formula; symmetry; case; measured; functional; remark; result
Ti6O; P-31c, #163; +3.6% (10-10) biaxial strain; unstrained Ti6O (P-31c): volume 15.49 Å³/atom (diffraction); GGA-PBEsol; -; V/N 15.4 Å³ per atom
Ni2Si; Pnma; -2.25% biaxial strain in the (100) plane; -; LDA; -; average DOS within approximately ±0.4 eV of the Fermi level 0.366 states/eV per atom
Mn2GeBr6; C2/m, #12; -; -; r²SCAN+rVV10; doubtful; me* 1.46 m₀
La2VNiO6; R-3, #148; +0.5% (0001) biaxial strain; -; GGA-PBEsol; not the ground state; magnetic moment per atom 0.24 μB per atom
SrPdSb; P63/mmc, #194; -; -; GGA-PBEsol; -; "second-order elastic constant C33 58.84 GPa; second-order elastic constant C44 25.65 GPa; Poisson's ratio from the Hill-averaged bulk and shear moduli 0.328; polycrystalline P-wave velocity 3.717 km s⁻¹; shear sound speed (polycrystalline) 1.879 km s⁻¹; Debye temperature (elastic) 210.6 K"
V2CoNi3; P4/mmm, #123; -; -; r²SCAN; -; magnetic moment per atom 0.49 μB per atom
Li2InICl2; I-42m; -; -; HSE; -; computed bandgap energy 3.39 eV
NiZnAs; F-43m, #216; -; -; r²SCAN; -; E_f -0.26 eV atom⁻¹
MgNb2B6; P6/mmm, #191; -; -; r²SCAN; -; E_f -0.63 eV atom⁻¹
FePd6Au; P4/mmm; -; -; MACE-MPA-0 (machine-learned potential); -; V/N 15.4 Å³ per atom
Ca2MgTe3; Immm, #71; -; -; WC; -; computed bandgap energy 1.58 eV
Cu2AuSn; R3m, #160; P = 2.5 GPa; -; GGA-PBEsol; -; "unit-cell edge length a 4.399 Å; lattice parameter c 21.98 Å; theoretical density 11.98 g cm⁻³; mean nearest-neighbour distance 2.591 Å; mean radius of the first coordination shell around the gold site 2.888 Å"